Computed values

crystal  space group  system  measured  method  result
Ga6Ba4O12S  I-43m, #217  -  -  HSE06 hybrid DFT  theoretical lowest direct bandgap 3.487 eV; median photon energy hν for optical transitions 10.12 eV
Ag2BiGaS4 (silver bismuth gallium sulfide)  I-42m, #121  -  -  DFT (PBEsol)  theoretical lowest direct bandgap 0.936 eV
tetragonal PbCsBr3  -  under biaxial strain of +2.4% in the (001) plane  unstrained PbCsBr3 (Pnma): hole mass 0.26 m_e (angle-resolved photoelectron spectroscopy)  HSE06 hybrid DFT  theoretical lowest direct bandgap 2.647 eV; orientationally averaged effective hole mass (harmonic average) 0.223 m_0; E_strain 5.103 meV per atom; mean biaxial stress (tension positive) 0.761 GPa
thortveitite-type In2Si2O7  -  under biaxial strain of -1.5% in the (010) plane  -  DFT (PBEsol)  theoretical lowest direct bandgap 2.867 eV
Bi3SbSe2Te4  Pm, #6  +2% equibiaxial strain in (010), other strain components zero  -  GW (G0W0 from r2SCAN)  theoretical lowest direct bandgap 0.718 eV
Ag3P11 (silver phosphide)  Cm, #8  under biaxial strain of -3% in the (001) plane  -  HSE06 hybrid DFT  theoretical lowest direct bandgap 1.847 eV
Zr3GeO8  I-42m, #121  +3.6% shear, axes [001] and [110]  -  HSE06 hybrid DFT  theoretical lowest direct bandgap 5.982 eV; E_strain 1.204 meV per atom; shear stress 1.024 GPa
9R-ZnS  -  -  ZnS (phase not stated): hole mass 0.59 m_e; ZnS (sphalerite, F-43m): band gap 3.54 eV (298 K)  HISS  theoretical lowest direct bandgap 3.975 eV; orientationally averaged effective hole mass (harmonic average) 0.442 m_0
Na3Ba3As2Bi  P-62m  at 4.5 GPa  -  SCAN  theoretical lowest direct bandgap 0.978 eV
LiCa2AgCl6  R3  +1% biaxial strain in the (0001) plane  -  HSE06 hybrid DFT  theoretical lowest direct bandgap 5.271 eV; orientationally averaged effective hole mass (harmonic average) 2.936 m_0; E_strain -0.130 meV per atom; mean biaxial stress (tension positive) 0.457 GPa
AlSeF  P-1, #2  -  -  HSE06+D3(BJ)  theoretical lowest direct bandgap 4.266 eV
CCl2Se4  Pna21  -  -  rVV10  theoretical lowest direct bandgap 1.233 eV
Sn5S2Se2Te  R3m  on the lattice of Pb5S2Se2Te  -  HSE06 hybrid DFT  theoretical lowest direct bandgap 0.530 eV
MgSn2O3 (magnesium tin oxide)  P3m1, #156  -  -  OFR2  theoretical lowest direct bandgap 1.315 eV
HgPb5SeTe5  P3m1, #156  -  -  TPSSh  theoretical lowest direct bandgap 1.283 eV
CO2  P42/mnm, #136  at a pressure of 1 GPa  -  PBEsol0  theoretical lowest direct bandgap 9.597 eV
Cd2Hg4S3Se3  P3m1  +3.6% biaxial strain in the (0001) plane, other dimensions held  -  r2SCAN0  theoretical lowest direct bandgap 1.096 eV
Sr2CoVO6 (strontium cobalt vanadium oxide)  Fm-3m, #225  -  -  MS2  theoretical lowest direct bandgap 1.242 eV
stannite Cu2HgSiTe4  I-42m  +2% uniaxial strain along [100], other dimensions held  -  HSE06 hybrid DFT  theoretical lowest direct bandgap 0.759 eV; E_strain 2.334 meV per atom; uniaxial stress σ (positive in tension) 1.419 GPa
FrK2NbO4 (francium potassium niobium oxide)  I-42m, #121  +3% shear, axes [110] and [001]  -  SCAN+rVV10  theoretical lowest direct bandgap 4.035 eV
BClBrI  P21/m  -  -  HSE06+D3  theoretical lowest direct bandgap 4.706 eV
In3Al2AsSb4  Imm2  -  -  HSE06 hybrid DFT  theoretical lowest direct bandgap 0.756 eV; median photon energy hν for optical transitions 3.851 eV
6H-SiC  -  initially P63mc, polymorph 1  SiC (3C, F-43m): smallest direct gap 6.0 eV (298 K)  HSE06 hybrid DFT  theoretical lowest direct bandgap 4.124 eV
NaLiWO4 (sodium lithium tungsten oxide)  I-4, #82  -  -  GW (G0W0 from HSE06)  theoretical lowest direct bandgap 8.070 eV